CrFeIr2 (space group Pmmm, No. 47)
functional: DFT (PBEsol)
remark: doubtful: it relaxed to a cell whose proportions differ from the given one's by over 8%
ΔE_f: -0.13 eV atom⁻¹

BaScIn2O6 (space group R-3, No. 148)
functional: DFT (PBEsol)
atomic volume: 15.3 Å3/atom

famatinite-type Cu3SbSe4, +2% uniaxial strain parallel to [001]
functional: DFT (PBEsol)
atomic volume: 22.2 Å3/atom
experiment: unstrained Cu3SbSe4 (I-42m): volume = 22.59 Å³/atom (diffraction)

Pt2AgCu2In (space group P3m1, No. 156)
functional: SevenNet-0 (machine-learned potential)
lowest Γ-point phonon frequency excluding acoustic modes (imaginary reported as negative): 45.05 1/cm

C16H4Cl4N4 (space group P-1, No. 2), +1% biaxial strain in (001), no Poisson relaxation
functional: HSE06+D3(BJ)
average electron effective mass: 4.25 m_e

Ti4NiGaN2 (space group P-6m2, No. 187), -0.5% uniaxial strain parallel to [1-100]
functional: DFT-LDA
density of electronic states g(E) within roughly 0.2 eV on either side of the Fermi level: 0.743 states/eV per atom

SrLi2Ag (space group Cmcm, No. 63)
functional: PET-OMat-S (machine-learned potential)
arithmetic mean of the Voigt and Reuss shear moduli: 10.88 GPa
E_VRH: 27.88 GPa
Poisson's ratio (Voigt–Reuss–Hill average): 0.282
polycrystalline P-wave velocity: 3.294 km s⁻¹
transverse elastic wave velocity in the polycrystal: 1.816 km s⁻¹
Debye temperature derived from elastic moduli: 202.5 K

Sc2AsSb (space group P63/mmc, No. 194)
functional: TM
atomic volume: 22.5 Å3/atom

CdS2O7 (space group P-1, No. 2)
functional: PET-OMat-S (machine-learned potential)
bulk modulus B_0: 26 GPa

BeSiN2 (space group Pmn21, No. 31)
functional: r2SCAN meta-GGA
atomic volume: 8.5 Å3/atom
experiment: BeSiN2 (Pna21): volume = 8.36 Å³/atom (diffraction)

T-YNbO4, 4 GPa
functional: r2SCAN meta-GGA
atomic volume: 12.0 Å3/atom
experiment: YNbO4 (C2/c) at ambient pressure: volume = 12.36 Å³/atom (diffraction)

LuCuP2Se6 (space group P-31c, No. 163)
functional: B3LYP
calculated E_g^dir: 2.453 eV

MnRhNiAl (space group Pmmm)
functional: DFT (PBEsol)
remark: without LO-TO splitting
highest-frequency Γ mode without LO–TO splitting: 356 1/cm

Ag2Co2PtAl5 (space group C2/m, No. 12)
functional: DFT-LDA
calculated energy band gap: 0.00 eV

CuSbN2 (space group I-42d)
functional: r2SCAN meta-GGA
C44: 57.21 GPa
Poisson's ratio (Voigt–Reuss–Hill average): 0.364
polycrystalline P-wave velocity: 5.426 km s⁻¹
transverse elastic wave velocity in the polycrystal: 2.512 km s⁻¹
Debye temperature derived from elastic moduli: 355.2 K

TaMnAl2 (space group P4/mmm, No. 123)
functional: DFT (PBEsol)
density ρ: 8.335 g/cc
mean NN distance: 2.619 Å
cell length a: 2.810 Å
lattice constant c: 7.312 Å
mean distance d_avg of the 12 nearest atoms from the Ta site: 2.840 Å

C4H10N2O4 (space group P212121, No. 19), 2 GPa
functional: PET-MAD-S 1.6+D3(BJ) (machine-learned potential)
lowest Γ-point phonon frequency excluding acoustic modes (imaginary reported as negative): 53.16 1/cm

BiSbO4 (space group Cmc21, No. 36)
functional: HSE06 hybrid DFT
calculated energy band gap: 3.71 eV

Ag2Ge3 (space group P63/mmc, No. 194)
functional: MS-PBEl
remark: doubtful
density of electronic states g(E) within roughly 0.2 eV on either side of the Fermi level: 0.472 states/eV per atom

Ti4SnSiC2 (space group P-6m2, No. 187), +1% uniaxial strain parallel to [11-20]
functional: HSE06 hybrid DFT
density of electronic states g(E) within roughly 0.2 eV on either side of the Fermi level: 0.307 states/eV per atom
E(ε) − E(0): 1.250 meV/atom
stress along the uniaxial loading direction (positive for tension): 2.939 GPa

Pd2CuSn4 (space group R-3m, No. 166), +3% equibiaxial strain in (11-20)
functional: PET-MAD-S 1.6 (machine-learned potential)
atomic volume: 21.3 Å3/atom

GaB5N4P2 (space group P-6m2, No. 187)
functional: GFN1-xTB (tight binding)
remark: without LO-TO splitting
highest-frequency Γ mode without LO–TO splitting: 1239 1/cm

RuPtNi4Si6 (space group Pmm2, No. 25)
functional: SevenNet-l3i5 (machine-learned potential)
remark: doubtful: it relaxed to a cell whose proportions differ from the given one's by over 8%
atomic volume: 12.2 Å3/atom

CaZrPI (space group R3m, No. 160)
functional: DFT (PBEsol)
remark: doubtful: the average over energy may be far from the value at the Fermi level itself, and can even change the other way
density of electronic states g(E) within roughly 0.2 eV on either side of the Fermi level: 0.570 states/eV per atom

Nb3VCr2Co2 (space group Fmm2, No. 42)
functional: r2SCAN meta-GGA
cell length a: 6.078 Å
cell length b: 6.079 Å
lattice constant c: 11.91 Å
density ρ: 8.322 g/cc
mean NN distance: 2.581 Å

2H-VS2 (space group P63/mmc), +3.6% shear strain between [1-100] and [0001]
functional: r2SCAN+rVV10
density of electronic states g(E) within roughly 0.2 eV on either side of the Fermi level: 0.180 states/eV per atom
spin polarisation near the Fermi level: -47.88 %
maximum local spin moment: 0.983 μ_B

wolframite-type NiMoO4, -3% equibiaxial strain in (001)
functional: HLE17
maximum local spin moment: 1.587 μ_B
experiment: unstrained NiMoO4 (C2/m): ordered moment = 1.45 μB (for Ni, 1.5 K, neutron powder diffraction)

Na2CuTlF6 (space group Fm-3m, No. 225)
functional: MACE-MPA-0 (machine-learned potential)
atomic volume: 16.2 Å3/atom

BaNiC2O6 (space group R-3m, No. 166)
functional: r2SCAN-L
remark: not the ground state; doubtful: it includes the strain energy of another functional's geometry
ΔE_f: -1.80 eV atom⁻¹

BaNi2Ge (space group P63/mmc, No. 194)
functional: DFT-LDA
remark: doubtful: it includes the strain energy of another functional's geometry
ΔE_f: -0.41 eV atom⁻¹

Sr2AuP (space group R3m, No. 160), constrained to the Ba2AuP lattice
functional: HSE06 hybrid DFT
C13: 1.56 GPa
C33: 25.75 GPa
C44: 1.80 GPa
Poisson's ratio (Voigt–Reuss–Hill average): 0.304

Ba2TcO4 (space group I4/mmm, No. 139)
functional: TM
remark: doubtful: it includes the strain energy of another functional's geometry
ΔE_f: -2.39 eV atom⁻¹